Calculated properties

Ge3SSeTe in P3m1, trigonal / GGA-PBEsol / unit-cell parameter a: 3.964 Å / c lattice constant: 9.643 Å / ρ: 5.777 g/cm³ / mean nearest-neighbor separation: 2.762 Å / min. internuclear distance: 2.695 Å
ScAlN2 in P4/mmm, tetragonal / HSEsol / calculated band gap: 1.7 eV
TiW in Cmmm, orthorhombic, (100) slab, film 6.3 angstroms in thickness / r2SCAN+SOC / work function φ: 3.8 eV
chalcopyrite CuInSe2, (110) slab, film 6.2 angstroms in thickness / GGA-PBEsol / calculated band gap: 0.8 eV [lab value: bulk CuInSe2 (chalcopyrite, I-42d): band gap 1.0 eV (298 K)]
orthorhombic tridymite (SiO2) in C2221, orthorhombic, (110) slab, film 4.4 angstroms in thickness / GGA-PBE (remark: doubtful: it includes the strain energy of another functional's geometry) / surface energy γ: 0.5 J m-2 [lab value: SiO2 (amorphous): mean surface energy 0.259 J/m² (296 K, surface enthalpy, dried precipitated silica gel, heat of solution calorimetry)]
K2AgNbS4 in Fddd, orthorhombic / MS2 (remark: doubtful) / conduction-band effective mass: 1.67 mₑ
Si4Ge3C in P-43m, neutral Si vacancy, 32-atom cell / LDA / near-Fermi-level density of states (DOS, window half-width ≈ 0.4 eV): 0.245 states/eV per atom
ScInSb4Se8Br2, two-dimensional structure / GGA-PBEsol / ionization potential (IP): 5.5 eV
YRu2P2 in I4/mmm, (100) surface, 6.0 Å film / r2SCAN+SOC / near-Fermi-level density of states (DOS, window half-width ≈ 0.2 eV): 0.527 states/eV per atom
wurtzite AlSb, (10-10) slab, film 15.1 angstroms in thickness / GGA-PBEsol / ionization potential (IP): 4.8 eV [lab value: AlSb (phase not stated): ionisation energy 5.22 eV (photothreshold)]
PtTe in R-3m, rhombohedral, neutral antisite Pt on the Te sublattice, Pt-rich limit, 28-atom supercell / GGA-PBEsol (remark: doubtful) / ΔEf: 1.6 eV
K4HgP2 in R-3m, rhombohedral / AM05 / volume per atom: 35 Å^3/atom [lab value: volume 35.78 Å³/atom (diffraction)]